First-principles data

Task: estimate the PET-OMat-S (machine-learned potential) result for tetragonal Mn$_2$Sb (#129).
Answer: volume 17 Å³/atom
Experimentally, it has a volume of 18.17 Å³/atom (diffraction).

Task: estimate the PBE+D3(BJ)-ATM result for RbGeBr$_2$I (#123) (at 2 GPa).
Answer: volume 33 Å³/atom

Task: estimate the PBEsol result for ordered In$_{0.75}$Al$_{0.25}$P$_{0.25}$Sb$_{0.75}$ (#160).
Answer: volume 24 Å³/atom

Task: estimate the PBEsol result for fluorite CdF2 (Fm-3m) (at 8 GPa).
Answer: volume 12 Å³/atom
Experimentally, CdF2 (Fm-3m) at ambient pressure has a volume of 13.03 Å³/atom (diffraction).

Q: What does PBEsol give for SrTiNi$_2$Zn (#38)?
A: The volume is 18 Å³/atom.

Q: What does PET-OMAD-S (machine-learned potential) give for Al$_3$Fe (#221)?
A: The volume is 13 Å³/atom.

Q: What does PBEsol give for Mg6Sb3As (R-3m) (at 2 GPa)?
A: The volume is 26 Å³/atom.

Q: What does MACE-MPA-0 (machine-learned potential) give for Ba$_2$ScTaO$_6$ (#25) (+3% [100] uniaxial strain)?
A: The volume is 15 Å³/atom.

Task: estimate the PBEsol result for NbCrSi (#189) (-0.8% [11-20] uniaxial strain).
Answer: volume 14 Å³/atom

Q: What does PBEsol give for KPO$_3$ (#160) (at 2 GPa)?
A: The volume is 15 Å³/atom.
Measurements on KPO3 (Pnma) at ambient pressure find a volume of 17.11 Å³/atom (diffraction).

Task: estimate the rVV10 result for TaVSn$_2$S$_6$TeSe (#156) ((0001) biaxial strain, ε = +2.4%).
Answer: volume 24 Å³/atom

Task: estimate the r2SCAN+rVV10 result for antiperovskite Sc$_3$PbB (at 6 GPa).
Answer: volume 19 Å³/atom
As measured, Sc3PbB (Pm-3m) at ambient pressure has a volume of 19.75 Å³/atom (diffraction).

Q: What does PBEsol give for wurtzite AlSb?
A: The volume is 29 Å³/atom.
Experiment gives AlSb (F-43m) a volume of 28.86 Å³/atom (diffraction).

Q: What does LDA give for Be5Sc (P6/mmm) (-0.5% biaxial strain in the (0001) plane)?
A: The volume is 10 Å³/atom.

Q: What does r2SCAN+D4 give for ordered CuIn$_{0.5}$Ga$_{0.5}$O$_2$ (#187)?
A: The volume is 12 Å³/atom.

Task: estimate the PBEsol result for ZrNb$_5$N$_6$ (#155) ((10-10) biaxial strain, ε = +3%).
Answer: volume 11 Å³/atom